DFT results

HSE06 run on K2BaSnI6 (space group R3), -1.6% uniaxial strain along [11-20] finished: calculated smallest direct gap = 3.652 eV, energy relative to the unstrained cell = 0.382 meV/atom, uniaxial stress, positive in tension = -0.152 GPa
MGGAC run on cassiterite (stannic oxide) finished: calculated smallest direct gap = 2.397 eV [lab value: band gap = 3.6 eV (rutile, single crystal)]
LDA run on AuAgIn3Sn (space group #25), at 1.5 GPa finished: density of states within about 0.2 eV of the Fermi level = 0.366 states/eV per atom
PBEsol run on dimagnesium germanide (space group #189) finished: transverse speed of sound in a polycrystal = 3.148 km/s, elastic Debye temperature = 384.7 K [lab value: Mg2Ge (phase not stated): Debye temperature = 492 K (single crystal, from elastic constants, calculated from measured elastic constants, sound velocity)]
PBEsol run on MgTaIr2 (space group #139) finished: volume = 15 Å³ per atom
HISS run on ScNi4Cu (space group F-43m) finished: volume = 12 Å³ per atom
PET-OMat-S (machine-learned potential) run on ordered InP0.8Sb0.2 (space group #119) finished: formation energy = -0.2 eV per atom
HSE06 run on Ta4C (space group I41/amd), on the lattice of V4C finished: calculated band gap = 0.0 eV
SevenNet-0 (machine-learned potential) run on Zn7STe6 (space group #166) finished: volume = 23 Å³ per atom
r2SCAN run on HfV2C2 (space group #166) finished: density = 8.728 g/cm³, mean distance to the nearest neighbour = 2.084 Å, lattice constant a = 3.051 Å, lattice constant c = 21.56 Å, mean distance from the Hf site to its 6 nearest neighbours = 2.286 Å
HSE06 run on Pb3Zn3Se5Te (space group #156) finished: calculated smallest direct gap = 1.690 eV, hole mass (harmonic mean over directions) = 0.758 m_e
HSE06 run on rock-salt niobium(IV) carbide finished: volume = 11 Å³ per atom [lab value: volume = 11.16 Å³/atom (diffraction)]